DFT results

Q: What does r2SCAN give for BaIr2As2 (No. 139)?
A: The theoretical density is 10.38 g cm⁻³, the average nearest-neighbor distance is 2.653 angstrom, the unit-cell parameter a is 4.068 angstrom, the cell parameter along the c axis is 12.99 angstrom and the mean distance between the barium site and the 16 closest atoms is 3.630 angstrom.
Experiment gives it a = 4.052, c = 12.787 Å (polycrystal, 295 K, powder X-ray diffraction).

Task: estimate the PET-OMat-S (machine-learned potential) result for SbNO (No. 9) (+1% (001) biaxial strain, out-of-plane dimension fixed).
Answer: wavenumber of the lowest-lying optical phonon at the Brillouin zone centre (negative if imaginary) 137.7 cm⁻¹

Task: estimate the BEEF-vdW result for SnMgSe2 (No. 186) (+1.6% axial strain in the [1-100] direction) (remark: doubtful: the differences between the cells may be largely numerical noise or rounding).
Answer: wavenumber of the lowest-lying optical phonon at the Brillouin zone centre (negative if imaginary) 15.43 cm⁻¹

Task: estimate the r2SCAN result for ordered Zn0.5Cd0.5SiP1.5As0.5 (No. 1).
Answer: theoretical density 4.032 g cm⁻³, average nearest-neighbor distance 2.318 angstrom, unit-cell parameter a 5.567 angstrom, cell parameter along the b axis 5.596 angstrom, cell parameter along the c axis 6.593 angstrom and mean Zn–neighbor distance (4 nearest neighbors) 2.418 angstrom

Q: What does PBEsol give for wurtzite BP (biaxial ε∥ = +0.75%, (11-20) plane)?
A: The wavenumber of the lowest-lying optical phonon at the Brillouin zone centre (negative if imaginary) is 211.2 cm⁻¹.

Task: estimate the SevenNet-l3i5 (machine-learned potential) result for Li2CaOS (No. 123).
Answer: volume 14.8 Å3/atom

Q: What does HSE06 give for BaMg2PAs (No. 156)?
A: The enthalpy of formation is -1.08 eV per atom.

Q: What does SG4 give for Li2BeSiTe4 (No. 82)?
A: The electron band mass is 0.62 mₑ.